DFT results

Calculations on CdZnSe2 in P-4m2 with r2SCAN+rVV10 yield a magnetization M of 0.00 μ_B/atom.
With GGA-PBEsol, we obtain for NiBe in Pm-3m (wavelength: 555, thickness: 10) a CIE b* of 4, a C* of 4, a flat-surface absorptance averaged over the solar spectrum of 34 %, a visible light transmittance of a film 10 nm thick of 28 %, a width of the spectral range with hyperbolic behavior of 0.00 eV and a reflectivity difference ΔR between polarisations at λ = 555 nm of 0 points.
With a learned potential, Reuss's bound at 300 K, on a structure that the potential relaxed and DFT didn't, we obtain for Pd2In3Sn in Pmma a MLFF Reuss bound on the bulk modulus at T = 300 K of 85.4 GPa.
With r²SCAN, we obtain for LuIr2Ge2 in I4/mmm a volumetric mass density of 13.63 g/cm3, a formation energy with respect to competing phases of 92 meV atom⁻¹, a cohesive energy of 6.01 eV/atom and a density of states at the Fermi energy of 0.31 per eV per atom.
Calculations on BaTaO3 in Pm-3m with r²SCAN yield a mean imaginary relative permittivity ε″ due to interband transitions in the 800–2500 nm range of 0.2, an average 700–1350 nm optical absorption per particle volume for a small spherical nanoparticle in water of 48.8 μm² per μm³ and an average 400–700 nm optical absorption per particle volume for a small spherical nanoparticle in water of 17.2 μm² per μm³.
Calculations on CsTl2BiF6 in Pmmm with HSE yield a theoretical energy band gap of 3.94 eV.
With r2SCAN+D4, we obtain for Li5CuI3Br3 in P31m an electron effective mass for density of states calculations of 0.37 m₀, a smallest splitting between the lowest and next conduction bands near the conduction band minimum of 1.17 eV, a m*e along the lightest axis of 0.35 m₀, an effective electron mass mn* in the direction of largest mass of 0.39 m₀, a CB to CB+1 separation ΔE at the CBM k-point of 1.29 eV and a DOS effective mass md* for holes of 6.67 m₀.
Calculations on TiBrF3 in Cmc21 with rev-vdW-DF2 yield a cell volume per atom of 18.6 A^3/atom.
With r2SCAN, of the electrons alone, at long wavelengths, we obtain for La17Sc15O48 in P-1 a birefringence δ of 0.044.
With r²SCAN, we obtain for RbHClF in Cm a static εr of 4.2.
Calculations on ZrS3 in P21/m with r2SCAN+rVV10 yield an electron effective mass for density of states calculations of 1.30 m₀, a m*e along the lightest axis of 0.38 m₀, an effective electron mass mn* in the direction of largest mass of 6.59 m₀, a CB to CB+1 separation ΔE at the CBM k-point of 0.58 eV, a DOS effective mass md* for holes of 2.20 m₀ and an effective hole mass mh* along the direction of smallest mass of 0.46 m₀. As measured, it has a hole mass of 0.49 m_e (along a, nano-ARPES).
Calculations on Ti3IrN in I4/mcm with GGA-PBE yield a formation energy of -1.16 eV/atom.
Calculations on Sr3CdZn5O9 in Cc with r²SCAN (remark: without LO-TO splitting) yield a highest Γ-point phonon frequency of 568 cm^-1.
With r²SCAN, we obtain for Cs4MgIBr5 in Cc a volumetric mass density of 3.83 g/cm3, a formation energy with respect to competing phases of 21 meV atom⁻¹ and a cohesive energy of 3.03 eV/atom.
Calculations on LiNi3O4 in C2/m with r2SCAN+U yield a magnetization M of 0.12 μ_B/atom.
Calculations on Au2PbP2 in Cmcm with r²SCAN yield a magnetization M of 0.00 μ_B/atom.
With PBEsol, harmonic, we obtain for AlVO4 in Cmcm a lowest Γ-point optical phonon frequency (PBEsol, negative if imaginary) of 180 cm^-1, a highest zone-centre vibrational frequency in PBEsol neglecting LO–TO splitting of 973 cm^-1, a PBEsol-calculated frequency of the lowest-lying cell-doubling phonon (negative for an unstable mode) of 107 cm^-1, a GGA-PBEsol frequency of the leading phonon instability (negative, 0 if absent) of 0 cm^-1, an upper edge of the PBEsol phonon spectrum of 1039 cm^-1 and an average phonon frequency (PBEsol) of 449 cm^-1.
With linear response in PBEsol, we obtain for ZrW2 in Fd-3m an electron-phonon interaction constant λ of 0.22.
With r²SCAN, we obtain for NaTaO3 in R3m a volumetric mass density of 6.80 g/cm3, a formation energy with respect to competing phases of 23 meV atom⁻¹ and a cohesive energy of 6.39 eV/atom. Experimentally, NaTaO3 (Pnma) has a density of 7.127 g/cm³ (single crystal).
With HSE, we obtain for MgTiN2 in Pmmn a theoretical energy band gap of 1.64 eV.
Calculations on BaMo2N4 in Pmn21 with r²SCAN yield a magnetization M of 0.00 μ_B/atom.
Calculations on α-GaGeTe with r2SCAN+rVV10, from the elastic constants yield a compressional wave speed in the polycrystal of 3.35 km s⁻¹, a polycrystalline shear wave velocity vs of 1.98 km s⁻¹ and an elastic Debye temperature of 202 K.
With HSE, we obtain for SnWO4 in C2/c a theoretical energy band gap of 3.42 eV. Measurements on SnWO4 (β, P213) find an optical gap of 2.91 eV (powder, microcubes).
Calculations on Zn3InGaS5 in R3m with r2SCAN+rVV10 yield a maximum eigenvalue of the hole effective-mass tensor of 2.90 m₀, a splitting between the top two valence bands at the VBM of 0.68 eV, a smallest splitting between the lowest and next conduction bands near the conduction band minimum of 0.65 eV, a minimum splitting between the top two valence bands near the VBM of 0.42 eV, a mean effective mass m* of the heavier charge carrier of 0.92 m₀ and a contrast in directionality between electrons and holes of 32.2.
Calculations on TlOH in Pnma with vdW-DF-cx yield a magnetization M of 0.00 μ_B/atom.
Calculations on Sr2MgAl3 in P63/mmc with r²SCAN yield a volumetric mass density of 3.09 g/cm3, a formation energy with respect to competing phases of 33 meV atom⁻¹, a cohesive energy of 2.90 eV/atom and a density of states at the Fermi energy of 0.58 per eV per atom.
With r²SCAN, we obtain for Ba3SeS2 in P-3m1 an electron effective mass for density of states calculations of 1.08 m₀, a m*e along the lightest axis of 0.44 m₀, an effective electron mass mn* in the direction of largest mass of 0.45 m₀, a CB to CB+1 separation ΔE at the CBM k-point of 2.00 eV, a DOS effective mass md* for holes of 2.15 m₀ and an effective hole mass mh* along the direction of smallest mass of 1.10 m₀.
Calculations on Li2EuGeS4 in I-42m with time-dependent r2SCAN yield a TDDFT principal electron energy-loss peak position of 17.7 eV.
Calculations on spinel CdIn2Se4 in Fd-3m with HSE yield a cell volume per atom of 26.7 A^3/atom.
Calculations on Ti2Ni4P3 in Amm2 with GGA-PBEsol yield a volumetric mass density of 6.69 g/cm3 and a density of states at the Fermi energy of 0.48 per eV per atom.
With r²SCAN, we obtain for MgTl3 in Pm-3m a formation energy of 0.04 eV/atom.
With vdW-DF-cx, we obtain for Sr2Cu3O5 in Cmmm a formation energy of -1.59 eV/atom.